DFT results

formula  space group  case  functional  remark  result  observed
Br3 Li6 N1  I4/m, #87  -  DFT (r2SCAN)  -  calculated bandgap energy 2.8 eV  -
Te2 Tl1 Y1  I4/mcm, #140  -  DFT (LDA)  -  lowest optical-branch frequency at the BZ center (negative for an imaginary mode) 24.32 1/cm  -
Hf3 Nb2 O10  I4/mmm, #139  -  rSCAN  -  atomic volume 11 Å³/atom  -
Cu9 Ni1 Pt2  P4/mmm, #123  +3.6% shear, axes [001] and [100]  PET-OMAD-S (machine-learned potential)  -  E(ε) − E(0) 4.373 meV atom⁻¹; shear stress 3.258 GPa  -
Al3 Co1  Pm-3m, #221  uniaxial strain ε = +1.2% along [111]  EAM (force field)  -  lowest optical-branch frequency at the BZ center (negative for an imaginary mode) -46.16 1/cm  -
fcc scandium dihydride  -  +1% equibiaxial strain in (001)  DFT (r2SCAN)  -  electronic DOS in a window of about ±0.2 eV centered on the Fermi energy 0.227 states/eV per atom; average electron speed at the Fermi level 5.856 10⁵ m/s; E(ε) − E(0) 0.999 meV atom⁻¹; direction-averaged in-plane stress σip (positive for tension) 1.969 GPa  -
SrTi2B2O7  R32  -  DFT-PBE  -  net magnetic moment μ 0.2 μB/atom  -
cubic CsO₄Cl  F-43m, #216  uniaxial strain ε = +0.5% along [110]  DFT (r2SCAN)  -  electron band mass 0.57 m₀  -
Ga4Al2P5Sb  Pm  -  DFT-PBEsol  -  electron band mass 0.13 m₀  -
sodium hexafluoroindate  Fm-3m, #225  -  SCAN  doubtful  hole eff. mass (directional harmonic avg.) 2.905 m₀  -
GaN  P63/mmc  -  rev-vdW-DF2  -  c11 336.7 GPa; c12 215.2 GPa; c13 3.20 GPa; c33 22.87 GPa; c44 -2.41 GPa  -
AuBNCl  P3m1  -  SevenNet-0 (machine-learned potential)  doubtful: it includes the strain energy of another functional's geometry  heat of formation 0.5 eV per atom  -
InBAsSb  Pmm2  +1% biaxial strain in the (001) plane  PET-MAD-S 1.6 (machine-learned potential)  doubtful: it relaxed to a cell whose proportions differ from the given one's by over 8%  atomic volume 23 Å³/atom  -
P2 S6 Sn1  -  2D sheet, biaxial strain ε∥ = +2%  PBE+D3  -  electron affinity (EA) 5.3 eV  -
ordered Mg₀.₅Zn₀.₅O  Cm, #8  -1.5% equibiaxial strain in (001)  HSE06@PBE  -  calculated bandgap energy 3.8 eV  Mg0.5Zn0.5O (alloy, P63mc): band gap 4.5 eV (film)
wurtzite indium(III) arsenide  P6₃mc, #186  -1.5% equibiaxial strain in (0001)  PET-OMAD-S (machine-learned potential)  -  lowest optical-branch frequency at the BZ center (negative for an imaginary mode) 37.08 1/cm  -
silver(I) carbonate  P6₃/mmc, #194  -  mBJ  doubtful  hole eff. mass (directional harmonic avg.) 1.927 m₀  -
niobium mononitride  P6₃mc, #186  -  DFT (r2SCAN)  -  electronic DOS in a window of about ±0.2 eV centered on the Fermi energy 0.261 states/eV per atom; average electron speed at the Fermi level 3.340 10⁵ m/s  -
Br3 Cs1 Cu2  Cmcm, #63  -2.4% equibiaxial strain in (001)  PBE0+D4  -  calculated bandgap energy 4.1 eV  unstrained Br3 Cs1 Cu2 (Cmcm): optical gap 3.89 eV (powder, photoluminescence excitation peak at room temperature)
ordered Sn₀.₅Si₂Ge₁.₅C  Cm, #8  uniaxial strain ε = +2% along [001]  revPBE  -  calculated bandgap energy 0.0 eV  -
As1 Mg3 P1  Pmm2, #25  +3% equibiaxial strain in (001)  DFT-PBEsol  doubtful  average electronic part of the relative permittivity 8.438  -
ordered In₀.₅Ga₀.₅N  P3m1, #156  -0.75% equibiaxial strain in (0001)  GW (G₀W₀@PBE)  -  calculated lowest direct bandgap 1.103 eV  In0.5Ga0.5N (alloy, wurtzite, P63mc): band gap 1.75 eV (film, 295 K, optical absorption)
Au3 Pd3 Sn2  P-6m2, #187  -  MACE-MPA-0 (machine-learned potential)  -  bulk modulus K 117 GPa  -
Al1 In1 O3  C2/m, #12  -  DFT-PBEsol  doubtful  hole eff. mass (directional harmonic avg.) 0.857 m₀  -